crystal	symmetry	system	theory	remark	result	experiment
Ir3Co5	Fmm2	-3.6% biaxial strain in the (100) plane	SevenNet-0 (machine-learned potential)	-	volume 11.9 Å³ per atom	-
W3S5Se	Cm	-	r2SCAN+D3(BJ)-ATM	doubtful	static dielectric constant 10.8	-
Pb₂WTeO₈	No. 82	at the lattice parameters of Ba₂WTeO₈	r2SCAN meta-GGA	-	electron effective mass 1.30 electron masses	-
K₂TaCl₆	No. 225	-	GGA-PBE	-	volume 27.0 Å³ per atom	volume 27.72 Å³/atom (293 K, diffraction)
La2MnAlO6	C2/m	-	SCAN	-	magnetic moment 0.40 μB per atom	-
Ta₂WGe₆	No. 21	-4.5% uniaxial strain parallel to [100]	WC+SOC	-	density of states within about 0.2 eV of the Fermi level 0.328 states/eV per atom	-
L12 ZnPt3	Pm-3m	-	AM05	-	volume 14.4 Å³ per atom	volume 14.75 Å³/atom (diffraction)
CaMg₂	No. 194	-	r2SCAN meta-GGA	-	volume 28.2 Å³ per atom	volume 28.62 Å³/atom (diffraction)
Pb3HfTi2O9	P4/mmm	-	GGA-PBEsol	-	volume 12.7 Å³ per atom	-
Fe₂RhCo	No. 65	+1% isotropic strain within the (100) plane	GGA-PBEsol	-	lattice constant a 5.660 Å; lattice constant b 11.78 Å; lattice constant c 2.895 Å; density 9.416 g/cm³; mean distance to the nearest neighbour 2.474 Å; shortest distance from Rh to its first shell of neighbours 2.534 Å	-
skippenite (Bi₂Se₂Te)	No. 166	+1.6% uniaxial strain parallel to [112̄0]	B3LYP	-	calculated band gap 1.31 eV	unstrained Bi2Se2Te (alloy, R-3m): band gap 0.25 eV (ARPES at 10-80 K)
BAs	No. 194	+3% (0001) biaxial strain, out-of-plane dimension fixed	DFT-LDA	-	energy relative to the unstrained cell 42.58 meV/atom; mean in-plane stress, positive in tension 12.23 GPa	-
CdZnSn₂O₆	No. 146	-	SCAN	-	calculated band gap 1.85 eV	-
Sc₂InGaO₆	No. 164	-	GGA-PBEsol	-	calculated smallest direct gap 2.280 eV	-
IrAg	No. 65	-	GGA-PBEsol	-	lowest optical phonon at the zone centre (negative if imaginary) -34.54 cm⁻¹	-
GeSiC2	P3m1	+1.2% biaxial strain in the (11-20) plane	HSE06 hybrid DFT	-	calculated smallest direct gap 4.713 eV	-
TiO₂	No. 180	-	GGA-PBE	-	bulk modulus 77 GPa	TiO2 (rutile, P42/mnm): bulk modulus 203 GPa (isothermal, pressure derivative assumed 4, static compression)
PtCoSi	No. 216	-	PET-OMat-S (machine-learned potential)	-	volume 14.0 Å³ per atom	-
In5Sb4Bi	Imm2	-0.75% biaxial strain in the (001) plane	GGA-PBEsol	-	longest distance from In to its first shell of neighbours 2.890 Å; strain normal to the (001) plane 0.850 %	-
Ge₂Sb₂Te₅	No. 2	P1̄ ordering, 61% unlike pairs	HSE03	-	calculated band gap 0.35 eV	Ge2Sb2Te5 (amorphous): optical gap 0.7 eV (approximate)
Al₂Sc₅N₇	No. 119	-	MACE-MPA-0 (machine-learned potential)	-	elastic constant C44 66.20 GPa; Poisson's ratio (Hill average) 0.359; longitudinal speed of sound in a polycrystal 8.045 km/s; transverse speed of sound in a polycrystal 3.776 km/s; elastic Debye temperature 533.3 K	-
BiScAl₂O₆	No. 14	at the lattice parameters of LuScAl₂O₆	GGA-PBEsol	-	hole mass (harmonic mean over directions) 1.033 m_e	-
Se	No. 152	-1% uniaxial strain parallel to [0001]	optB88-vdW	-	lowest optical phonon at the zone centre (negative if imaginary) 115.2 cm⁻¹	-
ZnSn₃O₄	No. 99	-	PET-OMAD-S+D3(BJ) (machine-learned potential)	-	volume 15.8 Å³ per atom	-